GGA-PBEsol run on CdAu₅Ag₂ (#71) finished: bulk elastic modulus = 148 GPa
MN15-L run on Nb₂CuCS₂ (#156) finished: calculated bandgap = 0.00 eV
r2SCAN+rVV10 run on BaMnSO (#11) finished: maximum atom-resolved spin moment = 3.858 μ_B
r2SCAN+D3(BJ) run on Sr₂SI₂ (#164) finished: hole conductivity effective mass (directional harmonic mean) = 0.749 m₀
LDA run on Hf₃ON (#160) finished: calculated bandgap = 0.00 eV
r²SCAN run on W3C2 (R-3c) finished: formation energy = 0.05 eV/atom
r²SCAN run on SrCaO₂ (#141), -3% strain applied along the [110] axis (remark: without LO-TO splitting) finished: highest Γ-point phonon frequency = 368 cm-1
HSE06+D3 run on InS (#166), strained +1.5% in shear between [112̄0] and [0001] (remark: without LO-TO splitting) finished: highest Γ-point phonon frequency = 296 cm-1 [experiment: unstrained InS (Pnnm): highest zone-centre phonon 317.6 cm⁻¹ (single crystal, 300 K, Raman scattering)]
HSE run on HfAgPtZn (#119) finished: bulk elastic modulus = 152 GPa
r²SCAN run on Cs₂RbWO₃F₃ (#146) (remark: doubtful: the cells may differ in a second way, such as a distortion that only some of them made, so their differences needn't come from the stated change) finished: volume = 20.1 Å³ per atom
r2SCAN+rVV10 run on ZrWGeS₆ (#156) finished: density of states within about 0.2 eV of the Fermi energy = 0.203 states/eV per atom
LDA run on Mo₂O₂IBr₃ (#1) (remark: doubtful) finished: formation energy = -1.64 eV/atom
MACE-MPA-0 (machine-learned potential) run on Ta2WO8 (Cm) (remark: doubtful) finished: lowest optical phonon frequency at Γ (imaginary shown as negative) = -65.99 cm-1
rVV10+U+SOC run on CeSnO₄ (#123), under biaxial strain of -4.5% in the (001) plane finished: lowest optical phonon frequency at Γ (imaginary shown as negative) = -321.8 cm-1
GGA-PBEsol run on Rb₂InBiI₆ (#146), at 4 GPa (remark: without LO-TO splitting) finished: highest Γ-point phonon frequency = 138 cm-1
r2SCAN+D3(BJ) run on TaMoS₃Te (#156), under biaxial strain of -2% in the (0001) plane finished: length of lattice vector a = 3.254 Å, c = 12.90 Å, mass density = 7.030 g/cm3, mean nearest-neighbour (NN) spacing = 2.484 Å, min. S–1NN distance = 2.421 Å, distance from sulfur to the furthest atom in its first coordination sphere = 2.425 Å
GGA-PBEsol run on Nb₂IrCo₃ (#166) finished: lowest optical phonon frequency at Γ (imaginary shown as negative) = -85.21 cm-1
LDA run on TaAsO₅ (#129) (remark: doubtful) finished: hole conductivity effective mass (directional harmonic mean) = 2.548 m₀
GGA-PBEsol run on WSi (#129) finished: C13 = 177.0 GPa, C33 = 444.2 GPa, C44 = 218.4 GPa, VRH Poisson's ratio = 0.226, aggregate compressional wave velocity V_P = 6.195 km/s, polycrystalline transverse sound velocity = 3.686 km/s
DD-r2SCANH run on Ca₂Ta₂O₇ (#12) finished: calculated bandgap = 7.96 eV
rev-vdW-DF2 run on HfS₂ (#166), -0.5% strain applied along the [0001] axis finished: volume = 22.6 Å³ per atom
SCAN run on Ti₃Al₅ (#47) finished: density of states within about 0.2 eV of the Fermi energy = 0.534 states/eV per atom
MACE-MPA-0+D3(BJ) (machine-learned potential) run on Cu2N2C2SO (Pm) (remark: doubtful: it relaxed to a cell whose proportions differ from the given one's by over 8%) finished: formation energy = -0.08 eV/atom
r²SCAN run on MgCd₃Se₂Te₂ (#38) finished: CBM effective mass = 0.12 m₀